B11 ZrAg (P4/nmm), (100) in-plane biaxial strain of -0.5% by r²SCAN → c 6.569 Å, mass per unit volume 8.298 g/cm^3, ⟨dNN⟩ 2.905 Å, distance from zirconium to the closest atom in its first coordination shell 2.934 Å, d_max from Zr to its first coordination shell 3.502 Å, out-of-plane strain ε⊥ for the (100) orientation 0.593 % [experiment: unstrained ZrAg (P4/nmm): a = 3.468, c = 6.603 Å (diffraction)]
MnCoNi2 (Pmmm), (001) in-plane biaxial strain of -1.6% by LDA (remark: not the ground state; doubtful) → E(ε) − E(0) 8.109 meV atom⁻¹, mean in-plane normal stress in the tension-positive convention -8.057 GPa
LuSc2F9 (Cmmm) by PET-MAD-S 1.6 (machine-learned potential) → bulk modulus B0 89 GPa
Pt2GeSi (Pmma), (001) in-plane biaxial strain of +1.5% by GGA-PBE → calculated VBM–CBM gap 0.00 eV
SiGe (Pmm2) by vdW-DF → cell volume per atom 23.3 Å³ per atom
YInAl2As4 (P4/mmm) by TPSS → electronic density of states near the Fermi level (within about 0.2 eV) 0.323 states/eV per atom
2H-SnS2 (P-3m1), +1% equibiaxial strain in (0001), other strain components zero by LDA (remark: without LO-TO splitting) → ω_max(Γ) 330 cm⁻¹ [experiment: unstrained SnS2 (P-3m1): highest zone-centre phonon = 339 cm⁻¹ (single crystal, room-temperature far-infrared reflectivity)]
Hg4S3Se (P3m1) by r²SCAN → formation energy from the elements -0.23 eV/atom
CoNiCu (I4mm) by GGA-PBE → lattice parameter a 2.508 Å, c 10.78 Å, mass per unit volume 8.876 g/cm^3, ⟨dNN⟩ 2.468 Å
Cd2SSe (R-3m), +1.6% biaxial strain in the (0001) plane, other dimensions held by GGA-PBEsol (remark: doubtful: the average over energy may be far from the value at the Fermi level itself, and can even change the other way) → electronic density of states near the Fermi level (within about 0.2 eV) 0.133 states/eV per atom
Ga2SiTe (P3m1) by PBE+D4 → cell volume per atom 25.3 Å³ per atom
HfF2I2 (Cmmm), under an applied pressure of 1.5 GPa by PBE+D3(BJ) → calculated Eg^dir 1.552 eV